DFT results

| Compound | Space group | Case | Functional | Remark | Result | measured |
|---|---|---|---|---|---|---|
| Al4AsP3 | Pm-3m | - | rSCAN | - | ΔEf -0.36 eV/atom | - |
| Ti4Ru5Ga | P4/mmm | (110) facet, 4.3 Å slab | r²SCAN | - | WF 4.53 eV | - |
| KCoCl3 | P63/mmc | - | vdW-DF2 | - | magnetic moment per atom 0.60 μ_B/atom | - |
| Sc4ZrNi5 | P4/mmm | (101) surface, 6.1 Å film | HSE12s | - | WF 3.80 eV | - |
| SrPdSi3 | I4mm | - | r²SCAN | doubtful: the k-mesh, or the interpolation on it, may be too coarse | lattice parameter c 10.06 Å | c = 10.029 Å (X-ray powder diffraction) |
| akimotoite (MgSiO3) | - | Pt on the Si site, 1 out of 8 | PBEsol | - | substitution energy 7.24 eV | - |
| Ba2Zn3Ga4Sn | P-4m2 | - | optB88-vdW | - | electronic DOS in a window of about ±0.4 eV centered on the Fermi energy 0.361 states/eV per atom | - |
| Y5BSe4 | I4/m | Sc on the Y site (next to 2 B and 4 Se), 1 out of 15 | HSE06 | - | substitution energy 0.63 eV | - |